DFT results

SrCu$_{2}$SiSe$_{4}$ (Ama2) by HSE06 hybrid DFT -> average volume per atom 24.8 Å3/atom
Rb$_{2}$TlInTe$_{4}$ (rubidium thallium indium telluride) (I$\bar{4}$2m) by r2SCAN+rVV10 -> formation energy per atom -0.78 eV/atom
LaRu$_{3}$B$_{2}$ (lanthanum ruthenium boride) (P6/mmm), compare: mixture by DFT-LDA -> volume in the local-density approximation 13.04 Å3/atom, E$_{f}$ (LDA) -0.403 eV/atom [expt.: volume = 13.63 Å³/atom (diffraction)]
FeOCl·2H$_{2}$O (Cmc2$_{1}$) by r2SCAN+rVV10 -> average volume per atom 10.3 Å3/atom